Computed values

formula, symmetry, system, theory, remark, result, experimental value
CuAuSn8, C222, -, PW91, doubtful, average DOS within approximately ±0.2 eV of the Fermi level 0.488 states/eV per atom, -
MgZnO2, "P3m1, No. 156", +3% equibiaxial strain in (11-20), HSE06@PBE, -, calculated Eg (direct) 3.321 eV, "MgZnO2 (alloy, P63mc): band gap 4.5 eV (film)"
NaLiMg2F6, "Amm2, No. 38", at p = 5 GPa, r²SCAN, -, hole effective mass mh* harmonically averaged over directions 2.266 m0, -
2H-GaSb, -, -1% equibiaxial strain in (10-10), GGA-PBEsol, -, average volume per atom 28.1 Å³/atom, -
LaThW2B8, "Amm2, No. 38", +0.75% equibiaxial strain in (001), GGA-PBEsol, -, average volume per atom 11.3 Å³/atom, -
GaS, "P-6m2, No. 187", -1.5% equibiaxial strain in (0001), PBE0, -, calculated energy band gap 3.15 eV, unstrained GaS (β): band gap 2.5 eV (indirect)
delafossite CuInO2, -, -0.8% equibiaxial strain in (11-20), SevenNet-l3i5 (machine-learned potential), -, strain energy Es 1.380 meV/atom; mean biaxial stress (tension positive) -1.957 GPa, -
InB7P8, Pmm2, -, r2SCAN+D3(BJ), -, d_max from B to its first coordination shell 1.946 angstrom, -